Computed values

Rh2TeBr5 (#12)
functional: HSE06
calculated E_g (direct): 1.70 eV

Cu4TiS4 (#121)
functional: PBE
calculated E_g (direct): 1.71 eV

Cs2PtAu2(CN)4 (#2)
functional: r2SCANh
calculated E_g (direct): 2.89 eV
calculated fundamental gap including spin–orbit effects: 2.67 eV
crystallographic density D_x: 5.35 g/cm^3
E_compound − E_competing phases: 167 meV atom⁻¹

RbAgHfF6 (#9)
functional: HSE06
calculated E_g (direct): 5.53 eV

TlAlF4 (thallium tetrafluoroaluminate) (#63)
functional: HSE06
calculated E_g (direct): 5.23 eV

TiMoCl6 (#5)
functional: r2SCAN+U+rVV10
calculated E_g (direct): 1.77 eV

MgBeH4 (#141)
functional: r2SCAN
calculated E_g (direct): 5.24 eV

Li2FeSe2 (Ibam)
functional: r2SCAN+rVV10
calculated E_g (direct): 1.19 eV

Bi3Sb2Te4I (#160)
functional: r2SCAN+D4
calculated E_g (direct): 0.06 eV

Ba2Sr2Cu3FeO8 (#115)
functional: HSE06
calculated E_g (direct): 2.88 eV

CuBS2 (#21)
functional: r2SCANh
calculated E_g (direct): 2.72 eV
crystallographic density D_x: 4.09 g/cm^3
E_compound − E_competing phases: 27 meV atom⁻¹
measured: CuBS2 (I-42d): optical gap = 3.61 eV (at an unstated temperature, by diffuse reflectance, on a powder)

Cs2Sr(O2)2 (#122)
functional: HSE06
calculated E_g (direct): 4.45 eV

Ra2CdBi2 (#72)
functional: HSE06
calculated E_g (direct): 0.60 eV

WSi4ON6 (P-6m2)
functional: HSE06
calculated E_g (direct): 3.01 eV

RbXeF5 (#44)
functional: r2SCAN
calculated E_g (direct): 4.22 eV

Cs2ScTlH6 (#225)
functional: HSE06
calculated E_g (direct): 3.02 eV

Sr2NbMoO6 (I4/m)
functional: HSE06
calculated E_g (direct): 1.58 eV

AgSbS2 (silver antimony sulfide) (#146)
functional: HSE06
calculated E_g (direct): 1.87 eV
measured: AgSbS2 (miargyrite, monoclinic, Cc): band gap = 1.72 eV (powder, diffuse reflectance spectroscopy)

MnFe3VO8 (#8)
functional: r2SCAN
calculated E_g (direct): 0.62 eV

TiO2 (titanium dioxide) (#139)
functional: r2SCANh
calculated E_g (direct): 3.66 eV
crystallographic density D_x: 3.76 g/cm^3
E_compound − E_competing phases: 48 meV atom⁻¹
measured: TiO2 (anatase, I41/amd): smallest direct gap = 3.5 eV; TiO2 (rutile, P42/mnm): density = 4.2 g/cm³ (293 K)

Cs3KFeSe3 (#159)
functional: HSE06
calculated E_g (direct): 3.01 eV

K4Li2Hg2S5 (#42)
functional: r2SCAN+rVV10
calculated E_g (direct): 2.45 eV

LiCuO (P4/mmm)
functional: HSE06
calculated E_g (direct): 1.46 eV

Cs2GaH4I (#121)
functional: HSE06
calculated E_g (direct): 5.16 eV